Compound & Symmetry & System & measured & Method & Remark & Result \\
\hline
LiYPtSi & F-43m & - & - & PBEsol & - & volume 16.2 Å³ per atom \\
Zn5Se3Te2 & R3m & - & - & Stillinger-Weber (force field) & - & elastic constant C44 26.41 GPa; Poisson's ratio (Hill average) 0.317; longitudinal speed of sound in a polycrystal 4.734 km/s; transverse speed of sound in a polycrystal 2.452 km/s; elastic Debye temperature 279.1 K \\
Pd$_3$In$_2$S$_2$ & R-3m & - & - & PBEsol & without LO-TO splitting & top optical phonon 351 cm⁻¹ \\
Zn2Cd2SSe2Te & Amm2 & - & - & HSE12s & - & theoretical smallest direct gap 1.494 eV \\
CuV$_2$O$_6$ & P-1 & - & ordered moment = 0.7 μB (triclinic, for Cu, 0 K, powder neutron diffraction with NMR extrapolation) & WC & - & largest spin moment on one atom 0.550 μB \\
Ta6Te3S & Amm2 & - & - & SevenNet-l3i5 (machine-learned potential) & doubtful: it includes the strain energy of another functional's geometry & energy of formation -0.40 eV per atom \\
LaThN$_2$I & P2$_1$/m & at 2 GPa & - & PBEsol & - & lowest optical phonon at the zone centre (negative if imaginary) 45.24 cm⁻¹ \\
Mg$_2$PtAuSb$_2$ & P-4m2 & - & - & r2SCAN & - & density of states within about 0.4 eV of the Fermi level 0.227 states/eV per atom; shear modulus (Hill average) 42.69 GPa; Young's modulus (Hill average) 110.9 GPa; highest zone-centre vibration of the computed cell 251.7 cm⁻¹; energy of mixing from MgPtSb and MgAuSb in the F-43m structure -30.66 meV/atom; Poisson's ratio (Hill average) 0.299 \\